Computed values

Mg2ZnCdO4 (C2/m), on the lattice of Mg2ZnGeO4 by r2SCAN => median energy of the optical transitions 9.484 eV
Hf1 S6 Se2 Sn3 (P3m1) by r²SCAN+rVV10 => formation energy -0.86 eV/atom
Al4 Ni7 Y1 (Pm) by PBEsol => calculated band gap 0.00 eV
Ag1 Si1 U1 (P6₃/mmc) by PBEsol => density of states within about 0.2 eV of the Fermi level 1.336 states/eV per atom, spin polarisation near the Fermi level 27.23 %, shear modulus (Hill average) 51.05 GPa, Young's modulus (Hill average) 133.9 GPa, elastic constant C11 182.7 GPa, elastic constant C12 119.0 GPa
Cl6 Re1 (P3̄1m), (0001) plane strained biaxially by +2%, remaining dimensions unchanged by PBEsol+SOC => net magnetic moment 0.11 μB/atom
C8H12O4 (P-1), at 2 GPa by HSE06+D3(BJ) => calculated smallest direct gap 5.030 eV, hole mass (harmonic mean over directions) 2.080 m_e
FeB (Pnma), spins alternating (010) planes by PBEsol => density of states within about 0.2 eV of the Fermi level 0.907 states/eV per atom, largest spin moment on one atom 0.971 μB, energy relative to the ferromagnetic start 59.11 meV per Fe atom; vs observed: FeB (Pnma): ordered moment = 1.1 μB (for Fe, 4 K, magnetisation)
Co3 Fe1 Ni3 Pd1 (P4mm) by PBEsol => density 9.616 g/cm³, mean distance to the nearest neighbour 2.468 Å, lattice constant a 2.499 Å, lattice constant c 14.24 Å, mean distance from the Co site to its 12 nearest neighbours 2.493 Å
Ni2In-type MnFeGe (P6₃/mmc), [11̄00] axis strained uniaxially by +3% by PBEsol => net magnetic moment 0.91 μB/atom
Ag1 Ba1 O4 Sb1 (P4̄2c) by PBEsol => calculated smallest direct gap 1.354 eV
O2 Sr1 (Pa3̄) by r²SCAN+D4 => formation energy -2.07 eV/atom; vs observed: O2 Sr1 (I4/mmm): formation enthalpy = -153.6 kcal/mol (298 K)
ordered Mg₀.₂₅Hg₀.₂₅Zn₀.₅O (I4̄2m) by HSE06 (remark: doubtful: it includes the strain energy of another functional's geometry) => formation energy -1.47 eV/atom
Hf1 Se3 (Cmcm), under biaxial strain of +0.5% in the (010) plane by r²SCAN+D3(BJ) => volume 24.0 Å³/atom
Ge6 Se5 Te1 (C2/m), under biaxial strain of -3% in the (010) plane by PBEsol => energy relative to the unstrained cell 18.46 meV/atom, mean in-plane stress, positive in tension -4.648 GPa
Al3 Ca3 Nb1 O14 Sn2 (P321) by MACE-MPA-0 (machine-learned potential) (remark: doubtful: the cell is unstable against strain in DFT) => shear modulus (Hill average) 28.28 GPa, Young's modulus (Hill average) 77.02 GPa, elastic constant C11 113.8 GPa, elastic constant C12 77.36 GPa, elastic constant C13 68.55 GPa, elastic constant C33 198.0 GPa
CaGd3Se4 (Cmmm) by PBEsol (remark: not the ground state) => longitudinal speed of sound in a polycrystal 4.239 km/s, transverse speed of sound in a polycrystal 2.463 km/s, elastic Debye temperature 281.7 K